First-principles data

[PBE+D3(BJ)] elpasolite (AlF6K2Na), (111) biaxial strain, ε = +1.5%: calculated energy gap = 6.75 eV
[vdW-DF-cx] CrN2Ta [#44], keeping the TaNbN2 lattice: calculated energy gap = 0.00 eV
[DFT-PBEsol] hexagonal close-packed Mg, starting from hexagonal close packing: Debye temperature ΘD from the average sound velocity = 394.9 K; vs experimental value: Debye temperature 396 K (hcp, 0 K, calorimetric)
[DFT-PBE] B8MoW3 [#156], uniaxial strain ε = -0.8% along [0001]: electronic density of states near the Fermi level (within about 0.4 eV) = 0.277 states/eV per atom, strain energy Es = 1.212 meV/atom, uniaxial tensile stress (negative in compression) = -5.090 GPa
[DFT-PBE] Al2Ru [#139] (remark: without LO-TO splitting): highest phonon wavenumber at q = 0 (without LO–TO splitting) = 436 cm^-1
[rSCAN] BrNbP [#187], (0001) biaxial strain, ε = -1.5%: electronic density of states near the Fermi level (within about 0.4 eV) = 0.604 states/eV per atom
[DFT-r2SCAN] W: volume per atom = 16.0 Å3/atom; vs experimental value: volume 15.85 Å³/atom (298 K, diffraction)
[DFT-PBE] O5Ta2 [#8], uniaxial strain ε = -1.6% along [001]: strain energy Es = 3.049 meV/atom, uniaxial tensile stress (negative in compression) = -4.372 GPa
[DFT-r2SCAN] alpha-O4SnW, (010) biaxial strain, ε = +2.4% (remark: doubtful): harmonic mean of the directional hole effective masses = 2.667 m_e
[DFT-PBE] Ba2ZrTiSe6 [Pmm2]: cell length a = 5.179 angstrom, lattice constant b = 10.24 angstrom, lattice parameter c = 5.272 angstrom, D_calc = 5.271 g cm⁻³, mean distance to the closest neighbouring atom = 2.728 angstrom, shortest Zr nearest-neighbour distance = 2.558 angstrom
[DFT-PBE] Ni5Pd3 [#139], (001) biaxial strain, ε = -0.5%: volume per atom = 12.7 Å3/atom
[DFT-r2SCAN] Hf3ZrSe4Te4, sheet, +3% biaxial strain in its plane (remark: doubtful): ionization potential (IP) = 5.20 eV
[GFN1-xTB (tight binding)] As2In3P [#119], (001) biaxial strain, ε = +1.5%: strain energy Es = 2.058 meV/atom, average in-plane stress (tensile positive) = 0.798 GPa
[DFT-r2SCAN] HgTe6Zn5 [#8], (100) in-plane biaxial strain of -3%, no out-of-plane cell relaxation: harmonic mean of the directional hole effective masses = 0.232 m_e, strain energy Es = 21.23 meV/atom, average in-plane stress (tensile positive) = -4.019 GPa
[PET-OMat-S+D3(BJ) (machine-learned potential)] CaTe2 [#205]: bulk modulus = 34 GPa
[rev-vdW-DF2] NbMoTe4 [P-6m2], +3.6% biaxial strain in the (0001) plane, other dimensions held (remark: doubtful): strain energy Es = 27.86 meV/atom
[PBE+D3(BJ)] ZnSnO2 [P4mm], at 2 GPa: cell length a = 3.859 angstrom, lattice parameter c = 4.186 angstrom, D_calc = 5.757 g cm⁻³, mean distance to the closest neighbouring atom = 2.065 angstrom, average nearest-neighbor distance at the 4-coordinate Zn site = 2.012 angstrom
[WC] CuAl2-type FeSn2, spin-unpolarized: electronic density of states near the Fermi level (within about 0.4 eV) = 1.155 states/eV per atom
[DFT-PBEsol] GeO4Sn [#65]: volume per atom = 10.8 Å3/atom
[DFT-PBE] INNiZn [#160]: net magnetic moment μ = 0.43 μ_B/atom
[MACE-MPA-0 (machine-learned potential)] C5Si3Sn2 [#160], (10-10) biaxial strain, ε = +3%: strain energy Es = 24.28 meV/atom, average in-plane stress (tensile positive) = 9.698 GPa
[PET-OMat-S (machine-learned potential)] Co2Fe3 [#139]: heat of formation = -0.05 eV/atom
[HSE06@PBE] As7Ga8P [#8]: calculated energy gap = 1.03 eV
[EAM (force field)] L11 CuNi, at 1.5 GPa: volume per atom = 11.3 Å3/atom